First-principles data

Na3InP2 in Ibam ((001) biaxial strain, ε = -3%) was studied in r²SCAN (remark: without LO-TO splitting), where its maximum zone-center phonon frequency (no LO-TO splitting) equals 300 cm⁻¹.
cubic hafnium dioxide in Fm-3m was studied in PET-OMat-S (machine-learned potential) (remark: without LO-TO splitting), where its maximum zone-center phonon frequency (no LO-TO splitting) equals 569 cm⁻¹. In experiments on HfO2 (P21/c), the highest zone-centre phonon is 773 cm⁻¹ (Raman scattering).
Ca2TaN3 in C2/c was studied in r2SCAN+D3(BJ)-ATM (remark: without LO-TO splitting), where its maximum zone-center phonon frequency (no LO-TO splitting) equals 781 cm⁻¹.
Within r²SCAN, xenotime YPO4 in I41/amd (remark: without LO-TO splitting) is found to have a maximum zone-center phonon frequency (no LO-TO splitting) of 1058 cm⁻¹. Measurements on it find a highest zone-centre phonon of 1058 cm⁻¹ (Raman).
Within SevenNet-0 (machine-learned potential), Hf6PtAl2 in P-62m (ε_biax = -3% in the (11-20) plane, all other strains zero) (remark: without LO-TO splitting) is found to have a maximum zone-center phonon frequency (no LO-TO splitting) of 255 cm⁻¹.
Within r²SCAN, In2Ga3As4Sb in R3m (on the lattice of In2Ga3P4Sb) (remark: without LO-TO splitting) is found to have a maximum zone-center phonon frequency (no LO-TO splitting) of 290 cm⁻¹.
Within r²SCAN, Si3P4 in P63/m (remark: without LO-TO splitting) is found to have a maximum zone-center phonon frequency (no LO-TO splitting) of 558 cm⁻¹. As measured, Si3P4 (P-43m) has a highest zone-centre phonon of 494 cm⁻¹ (nanostructure, infrared absorption).
Within HSE, Li3CuCl4 in R3m (remark: without LO-TO splitting) is found to have a maximum zone-center phonon frequency (no LO-TO splitting) of 408 cm⁻¹.
Within r²SCAN, CaF2-type nickel disilicide (shear strain of +2.25% between the [110] and [001] directions) (remark: without LO-TO splitting) is found to have a maximum zone-center phonon frequency (no LO-TO splitting) of 343 cm⁻¹.
MgTi3N in Pm-3m was studied in r²SCAN (remark: without LO-TO splitting), where its maximum zone-center phonon frequency (no LO-TO splitting) equals 605 cm⁻¹.
Rb2CdZnSb2 in P-6m2 was studied in GGA-PBEsol (remark: without LO-TO splitting), where its maximum zone-center phonon frequency (no LO-TO splitting) equals 184 cm⁻¹.
Within PET-OMat-S (machine-learned potential), Ir2CuAgAl4 in C222 (remark: without LO-TO splitting) is found to have a maximum zone-center phonon frequency (no LO-TO splitting) of 461 cm⁻¹.
Within HSE, TaNiCu4 in F-43m (with the lattice vectors of TaPtCu4) (remark: without LO-TO splitting) is found to have a maximum zone-center phonon frequency (no LO-TO splitting) of 375 cm⁻¹.
Within GGA-PBEsol, half-Heusler LiInGe in F-43m (remark: without LO-TO splitting) is found to have a maximum zone-center phonon frequency (no LO-TO splitting) of 258 cm⁻¹.
Within GGA-PBEsol, LiO8 in Cm (shear strain of +1.5% between the [010] and [100] directions) (remark: without LO-TO splitting) is found to have a maximum zone-center phonon frequency (no LO-TO splitting) of 1509 cm⁻¹.
La2Zn2PSbO2 in P4mm (uniaxial strain ∥ [100]: +1.5%) was studied in PET-OMAD-S (machine-learned potential) (remark: without LO-TO splitting), where its maximum zone-center phonon frequency (no LO-TO splitting) equals 365 cm⁻¹.